Simulation summary

tetragonal CuPt (P4/mmm, tetragonal), (110)-oriented surface, 9.8 Å film | PBE | work function 5.23 eV
Hf3ZrN4 (C2/m), (010) surface, 8.0 Å film | r2SCAN | work function 3.54 eV
L10 AuCu (P4/mmm, tetragonal), (110)-oriented surface, 8.1 Å film | WC | work function 5.06 eV
FeCoO<sub>4</sub>, Cu<sub>Fe</sub> defect in a sheet, 1 in 6 | LDA | work function 7.68 eV
Cu3Au-type La<sub>3</sub>In, (111)-oriented surface, 14.7 Å film | PBEsol | work function 3.11 eV
HfZr, thin film exposing the (11-20) face, about 8 Å thick, with Al for the outermost Hf | LDA | work function 3.71 eV
TaS<sub>2</sub>, 2D form, under +1% of biaxial strain in its plane | WC | work function 6.11 eV
cubic ScTaRu<sub>2</sub> (Fm-3m, cubic), (110)-oriented surface, 8.9 Å film | r2SCAN+SOC | work function 4.36 eV
rutile RhO<sub>2</sub>, (110)-oriented surface, 9.5 Å film | r2SCAN | work function 6.65 eV
PtAgCuZn, thin film exposing the (110) face, about 9 Å thick (on the ordered crystal's own axes) | r2SCAN | work function 4.85 eV
TaMo<sub>3</sub>Se<sub>8</sub>, neutral V<sub>Se</sub> defect (site 4 of 4) in a sheet, 36-atom cell | r2SCAN (remark: doubtful) | work function 5.56 eV
orthorhombic WMoN<sub>2</sub> (Pmm2, orthorhombic), (110)-oriented surface, 5.0 Å film | PBEsol | work function 3.89 eV
β-brass (CuZn) (Pm-3m), (110) surface, 6.2 Å film | PBE+D3 | work function 4.61 eV
monoclinic Sc<sub>2</sub>InN<sub>3</sub> (C2/m, monoclinic), (100)-oriented surface, 4.7 Å film | LDA | work function 4.57 eV
SrBiS<sub>2</sub>F, As<sub>S</sub> defect (4-fold site) in a sheet, 25% As | rev-vdW-DF2 (remark: doubtful) | work function 5.40 eV
1T'-MoTe<sub>2</sub>, 2D form, 1 layer | WC | work function 4.56 eV [expt.: MoTe2 (1T' (monoclinic), P21/m): work function 4.5 eV (film, UPS)]
orthorhombic W<sub>2</sub>C, (001)-oriented surface, 10.4 Å film | PBEsol | work function 4.03 eV [expt.: W2C (phase not stated): work function 4.58 eV (Richardson value, A = 190 A/cm2K2, thermionic emission)]
R8 Ge (R-3, rhombohedral), (11-20)-oriented surface, 17.5 Å film, hydrogen-capped | PBEsol | work function 4.22 eV
orthorhombic WMoSe<sub>2</sub>Te<sub>2</sub> (Pmn2<sub>1</sub>, orthorhombic), 2D form, 2 layers | HSE06 (remark: doubtful: the step to a band edge, which was taken from another method's bands, may not hold here) | work function 4.09 eV
tetragonal Zr<sub>2</sub>Si (I4/mcm, tetragonal), (101)-oriented surface, 10.3 Å film | PBEsol | work function 3.40 eV
tetragonal Y<sub>3</sub>Ag<sub>2</sub> (P4/mbm, tetragonal), (100)-oriented surface, 12.5 Å film | PBE | work function 3.43 eV
CoNiGeSi (P21/m), (010) surface, 4.9 Å film | PBEsol | work function 4.75 eV
B19 TiAu (Pmma, orthorhombic), (110)-oriented surface, 7.3 Å film | r2SCAN (remark: doubtful) | work function 4.05 eV
trigonal Si<sub>3</sub>C (P3m1, trigonal), (11-20)-oriented surface, 5.1 Å film | PBE | work function 5.15 eV